Calculated properties

## tetragonal Ba₈LaYS₁₀ (space group P4)
GGA-PBEsol results
volume: 29.5 Å³ per atom

## orthorhombic Zr₂Cu₃AgGe₄ (space group C222)
r²SCAN results
volume: 16.1 Å³ per atom

## orthorhombic ZrNb₃CrN₅ (space group Imm2)
PET-OMat-S (machine-learned potential) results
volume: 10.8 Å³ per atom

## trigonal MoSn₃Se₈ (space group P3m1)
r²SCAN+rVV10 results
volume: 25.0 Å³ per atom

## trigonal Cu₆Hf₂TaAs₆ (space group P3̄1m)
PET-MAD-S 1.6 (machine-learned potential) results
volume: 16.6 Å³ per atom

## K2NiF4-type Ca2GeO4 (space group I4/mmm), +1% uniaxial strain along [110]
PET-OMAD-S+D3(BJ) (machine-learned potential) results
volume: 11.4 Å³ per atom
lab value: unstrained Ca2GeO4 (Pnma): volume 14.46 Å³/atom (295 K, diffraction)

## tetragonal Ba₅AgZn₄ (space group P4/mmm)
HSE06 results
volume: 35.3 Å³ per atom

## orthorhombic Ti₃MoAl₂ (space group Cmmm)
PET-MAD-S 1.6 (machine-learned potential) results
volume: 16.0 Å³ per atom

## tetragonal Y₂CoPdC (space group P4/mmm), (001) in-plane biaxial strain of -1%
GGA-PBEsol results
volume: 16.9 Å³ per atom

## HfZrCo4 (space group P-3m1)
GGA-PBEsol results
volume: 13.1 Å³ per atom

## Ni3Ge (space group P63/mmc)
GGA-PBEsol results
volume: 11.0 Å³ per atom

## Ti3S (space group P6322)
GGA-PBEsol results
volume: 16.6 Å³ per atom